First-principles data

formula & symmetry & theory & V/N [Å³ per atom] & experiment \\
\hline
tetragonal Cs7V2F11 & #139 & r2SCAN+U & 22 & - \\
orthorhombic Cs2RbHgF5 & #46 & DFT (r2SCAN) & 23 & - \\
YNi3 & R-3m & DFT (PBE) & 15 & volume = 14.57 Å³/atom (diffraction) \\
lawrencite (FeCl2) & #166 & DFT (r2SCAN) & 22 & volume = 21.91 Å³/atom (diffraction) \\
YMgCuP2 & P3m1 & r2SCAN+rVV10 & 19 & - \\
orthorhombic La4O4TeSe2 & #38 & DFT (r2SCAN) & 22 & - \\
orthorhombic LiRhGeO4 & #74 & DFT (r2SCAN) & 10 & - \\
monoclinic Li2NiMnO4 & #3 & r2SCAN+U & 8 & - \\